ScInAl2O6 in Cm
functional: MACE-MPA-0 (machine-learned potential)
volume: 11.9 Å³/atom

normal spinel magnesium orthostannate
functional: PBEsol
volume: 11.3 Å³/atom

ordered Ga0.5Al0.5As in P3m1, No. 156
functional: PBEsol
volume: 23.0 Å³/atom

ordered ZnSe0.5S0.5 in Cm, No. 8
functional: SevenNet-0 (machine-learned potential)
volume: 21.9 Å³/atom

ordered AlP0.2As0.8 in R3m, No. 160
functional: PET-MAD-S 1.6 (machine-learned potential)
volume: 22.4 Å³/atom

zinc-blende AlP in F-43m
functional: LDA
volume: 20.2 Å³/atom

AgIn in C2/m
functional: PBEsol
volume: 20.1 Å³/atom

rubidium hexafluoronickelate(IV) in Fm-3m, No. 225
functional: LDA
volume: 14.8 Å³/atom
expt.: volume 16.83 Å³/atom (diffraction)

niobium mononitride in I41md, No. 109
functional: PET-MAD-S 1.6 (machine-learned potential)
volume: 10.9 Å³/atom
expt.: NbN (Fm-3m): volume 10.52 Å³/atom (diffraction)

zinc-blende tin monocarbide in F-43m, No. 216
functional: SevenNet-l3i5+D3(BJ) (machine-learned potential)
volume: 16.1 Å³/atom

SiGe in Ama2
functional: r²SCAN
volume: 21.3 Å³/atom

ordered PbZr0.5Ti0.5O3 in P4/mmm, No. 123
functional: PBEsol
volume: 13.1 Å³/atom